CsCl-type ScIr; PET-OMATPES (a learned potential that was trained on r²SCAN), at its own relaxed structure and not DFT's; V/N 17 A^3/atom; vs lab value: volume = 16.48 Å³/atom (diffraction)
BiCuOSe (space group P4/nmm); DFT (r2SCAN); V/N 17 A^3/atom
B1 KBr; DFT (PBEsol); V/N 35 A^3/atom; vs lab value: volume = 35.94 Å³/atom (diffraction)
Bi4GeTe7 (space group P-3m1, No. 164); DFT-LDA; V/N 31 A^3/atom
wurtz-stannite Cu2ZnSiS4; revPBE+D3; V/N 17 A^3/atom; vs lab value: volume = 18.26 Å³/atom (296 K, diffraction)
Hf2Au (space group I4/mmm); r²SCAN+rVV10; V/N 20 A^3/atom; vs lab value: volume = 20.19 Å³/atom (diffraction)
Ba2YGaTe5 (space group Cmc2_1, No. 36); BEEF-vdW; V/N 37 A^3/atom; vs lab value: volume = 34.73 Å³/atom (153 K, diffraction)
ZnGa2O4 spinel; SCAN; V/N 10 A^3/atom
orpiment (As2S3); AM05 (remark: it relaxed far from the starting structure); V/N 40 A^3/atom; vs lab value: volume = 23.14 Å³/atom (diffraction)
L12 ThRh3; PBE0; V/N 17 A^3/atom; vs lab value: volume = 18.17 Å³/atom (diffraction)
monoclinic ZnAs2; rev-vdW-DF2; V/N 24 A^3/atom; vs lab value: volume = 23.29 Å³/atom (diffraction)
LiGdF4 (space group I41/a); r²SCAN+D4; V/N 12 A^3/atom